rSCAN gives tetragonal YOCl (P4/nmm) (+1.5% biaxial strain in the (110) plane) a calculated minimum direct energy gap of 5.572 eV.
PBE+D3(BJ) predicts that SbNbCl$_8$ (C2/m) (at 1 GPa) has a d$_{max}$ from Nb to its first coordination shell of 2.530 Å and a change in cell volume of -5.586 %.
PBE+D3(BJ) gives WMo$_3$S$_3$Se$_5$ (P3m1) (+3% shear strain between [0001] and [1-100]) a mean nearest-neighbor separation of 2.475 Å, a minimum first-shell distance around Mo of 2.407 Å and a d$_{max}$ from Mo to its first coordination shell of 2.525 Å.
PET-MAD-S 1.6 (machine-learned potential) gives TiSiC$_2$ (P3m1) a cell volume per atom of 11.7 Å^3/atom.
HSE06@PBE gives InGaP$_2$ (P3m1) (-3% uniaxial strain along [1-100], other dimensions held) a calculated energy band gap of 1.32 eV. In the lab, unstrained Ga0.5In0.5P (alloy, F-43m) shows a band gap of 1.9 eV (298 K, direct, random alloy (disordered Ga/In)).
rev-vdW-DF2 gives InGaSe$_2$ (P3m1) (-1.5% uniaxial strain along [11-20]) a unit-cell parameter a of 3.915 Å, a c of 32.94 Å, a density ρ of 5.255 g cm⁻³, a mean nearest-neighbor separation of 2.568 Å, a minimum first-shell distance around In of 2.631 Å and a d$_{max}$ from In to its first coordination shell of 2.795 Å.
DFT (PBEsol) predicts that LaAl$_2$ (lanthanum dialuminide) (Fd$\bar{3}$m) (on the lattice of CaAl2) has a density of states within about 0.2 eV of the Fermi energy of 0.621 states/eV per atom, a G$_H$ of 51.80 GPa, a Young's modulus (Voigt–Reuss–Hill average) of 128.8 GPa, a c$_{11}$ of 163.4 GPa, a c$_{12}$ of 43.94 GPa and a c$_{44}$ of 47.10 GPa. When unstrained LaAl2 (Fd-3m) is measured, the C11 is 144 GPa.
PET-OMAD-S (machine-learned potential) gives Mg$_2$TeS (P$\bar{4}$m2) a cell volume per atom of 27.5 Å^3/atom.
DFT (PBE) predicts that Ba$_3$Ti$_2$SnO$_9$ (Cmmm) (remark: without LO-TO splitting) has a highest phonon wavenumber at q = 0 (without LO–TO splitting) of 688 cm^-1.
DFT (PBEsol) gives LiBiSn2O6 (R3) a cell volume per atom of 12.6 Å^3/atom.
DFT (PBEsol) gives Ni$_2$Pd$_2$GeSi$_3$ (Pm) a density of states within about 0.2 eV of the Fermi energy of 0.297 states/eV per atom.
r2SCAN meta-GGA gives CaGa$_2$ (P6$_3$/mmc) a density ρ of 4.726 g cm⁻³, a mean nearest-neighbor separation of 2.758 Å, a unit-cell parameter a of 4.445 Å, a c of 7.372 Å and a Ga-site bond length averaged over the 10 nearest neighbours of 3.000 Å. Experiment gives CaGa2 (P63/mmc) a = 4.471, c = 7.392 Å (Guinier powder XRD).
DFT (PBEsol) predicts that Sc$_3$NiSi$_3$ (C2/m) (-4.5% biaxial strain in the (001) plane) has a cell volume per atom of 15.4 Å^3/atom.
MACE-MPA-0+D3(BJ) (machine-learned potential) gives Mg4HfTiSe8 (P2221) a ΔH$_f$ of -1.20 eV atom⁻¹.
DFT (PBEsol) predicts that LaO8ScTa2 (Cm, No. 8) has a cell volume per atom of 13.2 Å^3/atom.
DFT (PBEsol) gives W3Nb3Co7 (R3m) a density of states within about 0.4 eV of the Fermi energy of 1.193 states/eV per atom.
DFT (PBE) gives AlN (aluminum nitride) (+2.4% biaxial strain in the (11-20) plane, other dimensions held) a calculated energy band gap of 3.83 eV. Experiment gives unstrained AlN (P63mc) a band gap of 6.28 eV.
SCAN gives LiLaRu$_2$O$_6$ (P4/mmm) (remark: doubtful) a magnetization M of 0.40 μ_B/atom.
DFT (PBEsol) predicts that FeCoPt (C2/m) (+3% biaxial strain in the (100) plane) (remark: doubtful) has an E$_{strained}$ − E$_{unstrained}$ of 25.78 meV/atom.
DFT (PBEsol) predicts that SnSi5 (C2/m) has a unit-cell parameter a of 17.36 Å, a b lattice parameter of 3.962 Å, a c of 7.933 Å, a density ρ of 3.240 g cm⁻³, a mean nearest-neighbor separation of 2.384 Å and a conventional unit-cell parameter β of 103.2 °.
DFT (PBEsol) gives LuVS4 (I41/amd) (-3% uniaxial strain along [110]) a hole conductivity effective mass (directional harmonic mean) of 1.101 mₑ, an E$_{strained}$ − E$_{unstrained}$ of 1.548 meV/atom and a uniaxial stress (+ tensile, − compressive) of -0.715 GPa.
PET-OMat-S (machine-learned potential) predicts that RuAg$_3$ (Cmmm) has a cell volume per atom of 16.7 Å^3/atom.
r2SCAN meta-GGA predicts that Sb (antimony) (Pm$\bar{3}$m) has a cell volume per atom of 29.4 Å^3/atom. In the lab, it shows a volume of 31.55 Å³/atom (diffraction).
MACE-MPA-0 (machine-learned potential) gives LuPdZnAl (F-43m) a cell volume per atom of 17.6 Å^3/atom.
GW (G0W0@PBE) predicts that KYF$_4$ (potassium yttrium tetrafluoride) (R$\bar{3}$m) has a calculated energy band gap of 10.40 eV.
DFT (PBEsol) predicts that Mg$_3$SSe$_2$ (P3m1) has an effective mass of electrons of 0.21 mₑ.
PET-MAD-S 1.6 (machine-learned potential) predicts that NaSrP (P-62m) (remark: without LO-TO splitting) has a highest phonon wavenumber at q = 0 (without LO–TO splitting) of 254 cm^-1.
r²SCAN+rVV10 predicts that AuH4CoO4 (P-1) has a magnetization M of 0.24 μ_B/atom.
DFT (PBE) gives MnFeGa$_2$ (P4/mmm) a density of states within about 0.2 eV of the Fermi energy of 0.784 states/eV per atom, an avg. Fermi velocity v$_F$ of 2.920 10⁵ m/s, a spin polarization around the Fermi energy of -63.65 % and a max. atomic spin moment m$_s$ of 2.357 μ_B.
PET-OMAD-S (machine-learned potential) predicts that GeSi$_7$ (R3) (-0.5% biaxial strain in the (0001) plane) has a cell volume per atom of 18.2 Å^3/atom.
SevenNet-0 (machine-learned potential) predicts that Co4GeP (P-6m2) (remark: without LO-TO splitting) has a highest phonon wavenumber at q = 0 (without LO–TO splitting) of 295 cm^-1.
rev-vdW-DF2 predicts that hexagonal boron nitride (+1% biaxial strain in the (0001) plane) has a calculated energy band gap of 3.41 eV. Experimentally, unstrained BN (hexagonal, P63/mmc) has a band gap of 5.8 eV (direct).